crystal; symmetry; system; lab value; functional; volume per atom [Å³/atom]
Ir3Ge7-type Mo3Sb7; -; -; -; PBE; 22.6
ZrSiO4; F-43m, #216; -; ZrSiO4 (I41/amd): volume = 10.90 Å³/atom (diffraction); MACE-MPA-0 (machine-learned potential); 24.1
cesium manganese titanium fluoride CsMnTiF7; Cmcm, #63; -; -; PBE+U; 15.3
Sr2PdO3; Immm; +0.75% biaxial strain in the (100) plane; unstrained Sr2PdO3 (Immm): volume = 15.10 Å³/atom (diffraction); MACE-MPA-0 (machine-learned potential); 15.8
half-Heusler ZnNiSb; -; +0.5% [111] uniaxial strain; -; PBEsol; 16.7
copper cadmium gallium oxide CuCdGaO3; P3m1, #156; at a pressure of 12 GPa; -; AM05+U; 10.2
InGaN2; R3m; -; -; PBE; 13.9
Pt2Ni2Ga3Al3 intermetallic; Pm, #6; (001) in-plane biaxial strain of -1.5%; -; RPBE; 15.5
rutile-type BeF2; -; -; BeF2 (P6222): volume = 12.43 Å³/atom (diffraction); PBEsol; 7.5
t-Se; -; -; volume = 27.10 Å³/atom (diffraction); PBE+D3(BJ); 24.2
Al4NPAs2; Pmm2, #25; -; -; PBE+D3(BJ); 19.9
chalcopyrite AlCuSe2; -; -; volume = 21.54 Å³/atom (diffraction); RPBE; 22.9
AlGa2NAs2; I-4m2, #119; -; -; PET-OMAD-S (machine-learned potential); 18.4
Al2SrB2O7; R32, #155; -; volume = 13.84 Å³/atom (diffraction); PBEsol; 14.0
barium manganese iron fluoride Ba2MnFeF8; P21/m, #11; -; -; PBE+U; 16.5
Mn2Rh2SbBi3; Pm; -; -; MACE-MPA-0 (machine-learned potential); 22.0
Ru4Ir3 intermetallic; P3m1, #156; at a pressure of 3 GPa; -; PET-OMAD-S (machine-learned potential); 13.5
InGa4As5; R3m; -; -; PBE; 24.9
MoSSe; Cm; +1.5% biaxial strain in the (100) plane; -; SevenNet-l3i5+D3(BJ) (machine-learned potential); 19.1
Sb2SSeI2; Pmn21; -2% biaxial strain in the (001) plane; -; PET-MAD-S 1.6+D3(BJ) (machine-learned potential); 30.5
indium gallium aluminum nitride In2Ga3AlN6; Cm, #8; (100) in-plane biaxial strain of -1.5%; -; MACE-MPA-0 (machine-learned potential); 12.5
titanium carbide Ti8C5; R-3m, #166; -1.5% [0001] uniaxial strain; -; PET-OMAD-S (machine-learned potential); 12.0
Au2AgIn; P-6m2; at 0.5 GPa; -; CHGNet 0.3.0 (machine-learned potential); 22.3
Sn3GeO8; C2/m, #12; -0.8% [010] uniaxial strain; -; PBEsol; 11.5
silver chromium sulfide AgCrS2; C2/m, #12; (001) in-plane biaxial strain of +2.4%; unstrained AgCrS2 (R3m): volume = 17.93 Å³/atom (4 K, diffraction); MACE-MPA-0 (machine-learned potential); 20.5
MnRhHg2; Fm-3m; at 3 GPa; -; PET-OMat-S (machine-learned potential); 17.1
10H-ZnS; -; (10-10) in-plane biaxial strain of +1.6%; unstrained ZnS (10-layer polytype, P63mc): volume = 19.76 Å³/atom (diffraction); PBEsol; 19.6
GeSiO4; P21/c, #14; +1% [001] uniaxial strain; -; rigid-ion Morse (force field); 8.9
ZrVRe intermetallic; Imma, #74; -; -; PBE; 17.1
YNb intermetallic; Pm-3m, #221; -; -; PET-OMAD-S (machine-learned potential); 22.4
HgZnSSe; P3m1; -; -; PBE; 25.2
Si5C4Ge; Imm2; -; -; PET-OMat-S (machine-learned potential); 12.1